Calculated properties

| Crystal | Space group | Theory | Computed E_g [eV] | observed |
|---|---|---|---|---|
| MgCdSn2P4 | I-4 | DD-RSH-CAM with spin-orbit coupling | 1.73 | - |
| Sr(N3)2 | Fddd | HSE | 5.00 | - |
| La2Bi4O9 | C2 | HSE | 2.46 | - |
| CaSnO2 | Pmmn | HSE | 1.10 | - |
| HgBeTe2 | I-42d | HSEsol | 1.94 | - |
| ilmenite NaBiO3 | R-3 | HSE | 2.69 | band gap = 2.6 eV |
| HfV3O9 | P2_1/c | r²SCAN+U | 1.50 | - |
| Bi3SbS6 | P2_1/m | DD-r²SCANH with spin-orbit coupling | 1.45 | - |
| ordered GaTe0.25Se0.75 | Cm | HSE | 1.76 | - |
| BaPt3Si | P4mm | r²SCAN | 0.00 | - |
| Pb3TiO5 | P1 | G0W0 with spin-orbit coupling | 3.75 | - |
| SrAu5Hg | I-4m2 | r²SCAN | 0.00 | - |
| Pb15CrTe16 | Im-3m | HSE | 0.00 | - |
| GdB2O4F | P2_1/c | r²SCAN | 4.66 | - |
| Cu2InBSe4 | I-4 | HSE | 1.71 | - |
| PdGe2 | Pnnm | HSE | 0.00 | - |